| compound | symmetry | case | method | remark | result | experiment |
|---|---|---|---|---|---|---|
| Au4Al | I4/m | - | PBE | - | mean atomic volume 17.3 Å3/atom | Au4Al (P213): volume 16.59 Å³/atom (diffraction) |
| Ti2Cs2Sb2O | C2/m, No. 12 | - | r2SCAN | - | volumetric mass density 4.54 g cm⁻³; signed distance to the hull of all other phases (positive above) 72 meV/atom; cohesive energy E_c 3.82 eV atom⁻¹; total density of states (TDOS) at E_F 0.50 per eV per atom | - |
| Pd6ScCaGe | P21/m, No. 11 | - | r2SCAN | - | formation energy -0.77 eV atom⁻¹ | - |
| BeCo3W2 | Cmcm, No. 63 | - | r2SCAN | - | volumetric mass density 13.02 g cm⁻³; cohesive energy E_c 5.68 eV atom⁻¹; total density of states (TDOS) at E_F 0.861 per eV per atom | - |
| A-site-ordered perovskite Mn4Cu3DyO12 | - | - | r2SCAN | - | formation energy -1.93 eV atom⁻¹ | - |
| vanadium(III) oxyfluoride | Pmn21, No. 31 | - | r2SCAN+U+rVV10 | - | mean atomic volume 10.9 Å3/atom | - |
| AuKS2 | P4/mbm, No. 127 | - | HSEsol | - | mean atomic volume 24.2 Å3/atom | - |
| Ba8PdTe5O24 | R3m | - | r2SCAN | - | maximum local magnetic moment 1.15 μB; μ_0M 0.00 T | - |
| LaPtSn | Cmc21 | - | r2SCAN | - | signed distance to the hull of all other phases (positive above) 33 meV/atom; total density of states (TDOS) at E_F 0.43 per eV per atom | - |
| W4LuB4 | Immm, No. 71 | - | r2SCAN | - | volumetric mass density 15.14 g cm⁻³; signed distance to the hull of all other phases (positive above) 8 meV/atom; cohesive energy E_c 7.21 eV atom⁻¹; total density of states (TDOS) at E_F 0.24 per eV per atom | - |
| magnesium germanium arsenide | I-42d, No. 122 | - | HSE06 | - | theoretical electronic band gap 1.57 eV | - |
| ThTlF5 | C2/m, No. 12 | - | r2SCAN | - | mean atomic volume 16.9 Å3/atom | - |
| Ti2Zr3Si3 | P63/mcm, No. 193 | - | PBE | - | volumetric mass density 5.36 g cm⁻³; cohesive energy E_c 6.21 eV atom⁻¹; total density of states (TDOS) at E_F 0.48 per eV per atom | - |
| Th2GdBaAs4 | R-3m, No. 166 | - | r2SCAN+rVV10 | - | shear modulus μ 46 GPa; E 114 GPa | - |
| Sr2HgSn | Fm-3m | - | HSE06 | - | theoretical smallest valence-to-conduction band separation at the same k-point 0.58 eV | - |
| CuMg2Sm | Cmcm, No. 63 | - | r2SCAN | 4f moments left out | magnetic moment 0.00 μB per atom | - |
| Rb2La2ZnTe5 | P21/m | - | r2SCAN+rVV10 | - | mean atomic volume 39.8 Å3/atom | - |
| Ba2La2ZnW2O12 | R-3 | - | HSE06 | - | theoretical electronic band gap 4.75 eV | band gap 3.75 eV (powder, diffuse reflectance) |
| HgRbAsO4 | I-4, No. 82 | - | HSE06 | - | formation energy -1.20 eV atom⁻¹ | - |
| AlHTe | I4122, No. 98 | - | HSE06 | - | theoretical smallest valence-to-conduction band separation at the same k-point 1.80 eV | - |
| Co2Se3S | R-3, No. 148 | - | r2SCAN | - | bulk modulus 99 GPa | - |
| C15 TiCo2 | Fd-3m | - | r2SCAN | - | mean atomic volume 12.5 Å3/atom | volume 12.55 Å³/atom (diffraction) |
| KLaHf2S6 | P-31m | - | HSE06 | - | theoretical smallest valence-to-conduction band separation at the same k-point 3.15 eV | - |
| Pb2ThTe4 | I-42d | no spin | r2SCAN+rVV10 | - | volumetric mass density 8.48 g cm⁻³; cohesive energy E_c 4.05 eV atom⁻¹ | - |
| Hf3B4O12 | R-3, No. 148 | - | PBE | - | mean atomic volume 12.9 Å3/atom | - |
| Ni5O8 | R-3m, No. 166 | - | r2SCAN | - | mean atomic volume 9.7 Å3/atom | - |
| V2RaF6 | P63/mmc, No. 194 | transition: Néel | r2SCAN+U fit to orders | - | Curie-Weiss temperature from energy mapping -812 K; spin-wave bandwidth from exchange constants fitted to magnetic orderings 89 meV; spin-wave speed c from a spin model fitted to the energies of magnetic orderings 31.8 km s⁻¹ | - |
| GaO | P63/mmc | - | r2SCAN+rVV10 | - | volumetric mass density 5.40 g cm⁻³; cohesive energy E_c 4.57 eV atom⁻¹ | - |
| rhombohedral iron(III) fluoride | - | - | r2SCANh | - | maximum local magnetic moment 4.08 μB; μ_0M 0.00 T; magnetic energy difference ΔE = E_other − E_FM (lowest-energy other order) -147 meV per magnetic atom | ordered moment 4.45 μB (rhombohedral, for Fe, neutron diffraction), saturation magnetisation 0.004 T (300 K) |
| PtPoO4 | P21/m, No. 11 | - | r2SCAN+rVV10 | - | volumetric mass density 8.93 g cm⁻³; signed distance to the hull of all other phases (positive above) 102 meV/atom; cohesive energy E_c 4.14 eV atom⁻¹ | - |
| CeKCs2I6 | I4/m, No. 87 | - | r2SCAN+U | - | formation energy -1.77 eV atom⁻¹ | - |
| Th2HfTe7 | P21/m | - | r2SCAN+rVV10 | - | volumetric mass density 7.13 g cm⁻³; cohesive energy E_c 4.82 eV atom⁻¹ | - |